Calculated properties

HSEsol run on NbS₂Cl₂ (C2/m, No. 12) finished: calculated band-gap energy = 2.52 eV; vs observed: band gap 1.89 eV (single crystal, 298 K, indirect, optical absorption)
r2SCAN run on Fe₂TiP₂ (P3̄m1, No. 164) finished: density = 5.45 g/cm^3, decomposition energy (negative if stable) = 132 meV atom⁻¹, atomization energy per atom = 4.80 eV per atom, D(E_F) = 0.74 per eV per atom
PBEsol+DMFT at 600 K run on FeNaO₂ (I4̄2d, No. 122), double counting: following, kelvin: 600 finished: proportion of states on the magnetic ions at the poorer edge of the DMFT band gap, defined as 0 if the gap is absent or set by a broad band = 49 %
HSE06+D3 run on HI (Cmc2₁, No. 36) finished: magnetic moment per atom = 0.00 μB per atom
r2SCAN+rVV10 run on CaHfO₄H₂ (P2₁2₁2, No. 18) finished: density = 5.57 g/cm^3, decomposition energy (negative if stable) = 19 meV atom⁻¹, atomization energy per atom = 5.83 eV per atom
PBE run on LaTe2 (Pnma) finished: cell volume per atom = 32.5 Å3/atom; vs observed: LaTe2 (P4/nmm): volume 31.74 Å³/atom (diffraction)
PBE run on BiOF (P4mm) finished: cell volume per atom = 16.2 Å3/atom; vs observed: BiOF (P4/nmm): volume 14.57 Å³/atom (diffraction)
r2SCAN run on PtRbCsAs₂ (I4/m, No. 87) finished: cell volume per atom = 35.1 Å3/atom
r2SCAN+rVV10 run on V₂NaKN₄ (P2₁/m, No. 11) finished: G = 45 GPa, Young's modulus E = 116 GPa
r2SCAN run on Be₂Sb₂O₇ (P1̄, No. 2) finished: heat of formation = -2.01 eV per atom
r2SCAN+U+rVV10 run on MnBe₂I₆ (C2/m, No. 12) finished: density = 4.81 g/cm^3, decomposition energy (negative if stable) = 66 meV atom⁻¹
r2SCAN+rVV10 run on CsAg2AuTe2 (P-1) finished: calculated band-gap energy = 1.05 eV
r2SCAN+rVV10 run on Lu₃CsO₄Br₂ (P4/mmm, No. 123) finished: magnetic moment per atom = 0.00 μB per atom
r2SCAN run on RuAgCa₃O₆ (R3̄c, No. 167) finished: magnetic moment per atom = 0.00 μB per atom
r2SCAN run on Co₄La₂Ba₂O₁₁ (Cmmm, No. 65) finished: heat of formation = -2.29 eV per atom
HSE06 run on Li₂SiF₆ (P312, No. 149) finished: calculated band-gap energy = 10.77 eV
r2SCAN run on CoBeB (Cmcm) finished: density = 5.65 g/cm^3, D(E_F) = 0.26 per eV per atom
PBE run on Sc3BBi (Pm-3m) finished: density = 5.73 g/cm^3, decomposition energy (negative if stable) = 12 meV atom⁻¹, atomization energy per atom = 4.81 eV per atom, D(E_F) = 0.60 per eV per atom
r2SCAN run on CoFe₄Mn₃ (R3̄m, No. 166) finished: cell volume per atom = 12.9 Å3/atom
r2SCAN+rVV10 run on ErHoN₂ (R3̄m, No. 166) (remark: 4f moments left out) finished: magnetic moment per atom = 0.00 μB per atom
r2SCAN+D4 run on C₄N₄Se (C2/c, No. 15) finished: magnetic moment per atom = 0.00 μB per atom
r2SCAN run on Fe₆ScGe₆ (P6/mmm, No. 191) finished: maximum local magnetic moment = 2.52 Bohr magnetons, J_s = 0.00 T, absolute value of the spin polarization at E_F = 0.0 %, energy of the lowest non-ferromagnetic order relative to the ferromagnetic state = -24 meV per magnetic atom; vs observed: ordered moment 1.52 μB (for Fe, 2 K, powder neutron diffraction)
r2SCAN run on SnCa₂SrS₄ (Pmn2₁, No. 31) finished: density = 3.45 g/cm^3, decomposition energy (negative if stable) = 40 meV atom⁻¹, atomization energy per atom = 4.56 eV per atom
r2SCAN run on Cu₃DyS₃ (R3̄, No. 148) finished: cell volume per atom = 17.4 Å3/atom
HSE06 run on Rb2LiScSb2 (P-4m2) finished: calculated band-gap energy = 1.86 eV
PBE run on Ni₆CrAs (Fm3̄m, No. 225) finished: heat of formation = -0.06 eV per atom
r2SCAN run on CuSrSeF (P4/nmm, No. 129) finished: density = 5.70 g/cm^3, decomposition energy (negative if stable) = -14 meV atom⁻¹, atomization energy per atom = 4.53 eV per atom
r2SCAN run on Ga₂Zn₂CuV (C2/m, No. 12) finished: heat of formation = -0.02 eV per atom
r2SCAN run on NaMn3Ti4O12 (Im-3) finished: maximum local magnetic moment = 3.72 Bohr magnetons, absolute value of the spin polarization at E_F = 30 %
r2SCAN run on ThCa₂Na₂O₅ (C2/m, No. 12) finished: magnetic moment per atom = 0.00 μB per atom
r2SCAN run on ScLiAs (P6₃/mmc, No. 194) finished: density = 4.27 g/cm^3, decomposition energy (negative if stable) = 95 meV atom⁻¹, atomization energy per atom = 3.83 eV per atom, D(E_F) = 0.47 per eV per atom
r2SCAN+rVV10 run on FeAgRb₂Cl₆ (R3̄m, No. 166) finished: maximum local magnetic moment = 3.98 Bohr magnetons, J_s = 0.00 T, energy of the lowest non-ferromagnetic order relative to the ferromagnetic state = -25 meV per magnetic atom